Calculated properties

Calculations on CoPt (001) (C2/m, No. 12) (thickness t = 17.7 Å) with GGA-PBEsol yield a density of states within about 0.2 eV of the Fermi level of 1.161 states/eV per atom, a spin polarisation near the Fermi level of -66.56 % and a largest spin moment on one atom of 1.957 μB.
With r2SCAN meta-GGA, we obtain for C3MoTa2 (C2/m, No. 12) a mean distance from Mo to its 6 nearest neighbours of 2.226 Å.
Calculations on gallium nitride (10-10) (thickness t = 11.0 Å) with GGA-PBEsol yield an electron affinity of 4.14 eV. When it is measured, the electron affinity is 4.06 eV ((10-10) face, scanning tunnelling spectroscopy in vacuum).
Calculations on Te incorporated on the Sb sublattice (TeSb) in Ga4PSb3 (P-43m, No. 215) (16.7% Te substitution) with GGA-PBEsol yield a lattice constant a of 5.977 Å, a mean distance from the doped site to its 4 nearest neighbours of 2.727 Å and a change in volume per atom of 1.749 %.
Calculations on In3Ga5As8 (Amm2) with GGA-PBEsol (remark: doubtful: it includes the strain energy of another functional's geometry) yield an energy of formation of -0.25 eV/atom.
Calculations on Mg3O8Sn2Zn (Pm, No. 6) with GGA-PBE yield a mean distance from Mg to its 6 nearest neighbours of 2.170 Å and a mean distance from Zn to its 6 nearest neighbours of 2.215 Å.
With r2SCAN meta-GGA, we obtain for a neutral Zr vacancy (VZr) in HfN3NbZr (Imm2, No. 44) (30-atom simulation cell) a mean outward shift of the defect site's first shell of neighbours of 0.075 Å and a largest shift of a host atom of 0.177 Å.
With GGA-PBE, we obtain for Ge2Ni2Y (I4/mmm, No. 139) a density of states within about 0.4 eV of the Fermi level of 0.653 states/eV per atom.
Calculations on Cu2Th (P6/mmm, No. 191) with MACE-MPA-0 (machine-learned potential) yield an energy of formation of -0.21 eV/atom.
With GGA-PBEsol, we obtain for Se substituting for Br in Cs2IBr (I4/mmm) (under -0.8% of biaxial strain in the (001) plane, 1 in 8) a net spin moment of the cell of 1 μB and a largest spin moment on one atom of 0.329 μB.
With GGA-PBEsol, we obtain for NiCu (P-6m2) an energy of formation of 0.03 eV/atom.
With DFT-LDA, we obtain for a two-dimensional (2D) nanosheet of yttrium monochloride (R-3m, No. 166) (layer count 1) a work function of 5.03 eV.
With revTPSS, we obtain for a neutral Ir vacancy in WRuIr2O8 (Cmmm) (24-atom cell, from the pure elements) (remark: doubtful: it includes the strain energy of another functional's geometry) a defect formation energy of 0.80 eV.
Calculations on O substituting for N (site 4 of 5) in Sc2In2GaN5 (Cm) (1 in 15) with PW91 (remark: doubtful: it includes the strain energy of another functional's geometry) yield a substitution energy of -1.73 eV.
Calculations on Co substituting for Al in Mg2GaAl3O8 (R-3m) (1 in 6) with GGA-PBEsol (remark: doubtful) yield a computed widest gap near the Fermi level of 1.424 eV.
Calculations on N3NbTi2 (001) (Immm, No. 71) (thickness t = 9.1 Å) with GGA-PBEsol yield a density of states within about 0.2 eV of the Fermi level of 0.430 states/eV per atom.
Calculations on Ta3CP2 (R32) with GGA-PBE yield an energy of formation of -0.53 eV/atom.
With MACE-MPA-0+D3(BJ) (machine-learned potential), we obtain for orthorhombic lanthanum scandate an energy of formation of -3.79 eV/atom.
Calculations on AlBN2 (010) (Pmc2_1, No. 26) (thickness t = 15.0 Å) with DFT-LDA yield a computed smallest direct gap of 2.161 eV.
With GGA-PBEsol, we obtain for As2GaIn2P (11-20) (P3m1, No. 156) (thickness t = 6.3 Å) an electron affinity of 4.57 eV.
With DFT-LDA, we obtain for AlGaIn3N8ScY2 (Cm, No. 8) an energy of formation of -0.96 eV/atom.
Calculations on Ir2Si2TaZr (100) (Pmn2_1, No. 31) (thickness t = 5.8 Å) with DFT-LDA (remark: doubtful: it includes the strain energy of another functional's geometry) yield a surface energy of 3.23 J/m2.
Calculations on Cl incorporated on the O sublattice (ClO) (4-fold site) in M'-yttrium tantalate (substitution level 1/16) with PBE+rVV10L (remark: doubtful: it includes the strain energy of another functional's geometry) yield a substitution energy of 5.35 eV.
With GGA-PBE, we obtain for Mn substituting for Cr in CuAlCr4S8 (I-4m2) (1 in 8) a substitution energy of 0.57 eV.
Calculations on HfTi2NbN4 (Pmm2) with GGA-PBEsol yield a density of states within about 0.4 eV of the Fermi level of 0.410 states/eV per atom.
With SevenNet-0 (machine-learned potential), we obtain for O incorporated on the N sublattice (ON) (next to 3 Al and 3 Sc) in AlInN3Sc (P3m1, No. 156) (substitution level 1/12) a substitution energy of -2.49 eV.
With SevenNet-0 (machine-learned potential), we obtain for B8Hf2NbTa (Pmmm, No. 47) an energy of formation of -0.88 eV/atom.
Calculations on huebnerite manganese tungstate (001) (thickness t = 7.5 Å) with PBE+U yield an electron affinity of 4.30 eV.
With GGA-PBEsol, we obtain for Ge2NiRu (Pmn2_1, No. 31) a lattice constant a of 3.137 Å, a lattice constant b of 5.593 Å, a lattice constant c of 6.328 Å, a density of 9.125 g/cm³, a mean distance to the nearest neighbour of 2.398 Å and a shortest distance between two atoms of 2.383 Å.
Calculations on InGaAl2O6 (R3) with GGA-PBE yield a bulk modulus of 195 GPa.
With r2SCAN meta-GGA, we obtain for the (001) surface of RuRh (C2/m) (4.1 Å film) a density of states within about 0.2 eV of the Fermi level of 1.407 states/eV per atom.
Calculations on Hf3Ti2MoN6 (Pm) with rSCAN yield a density of states within about 0.4 eV of the Fermi level of 0.365 states/eV per atom.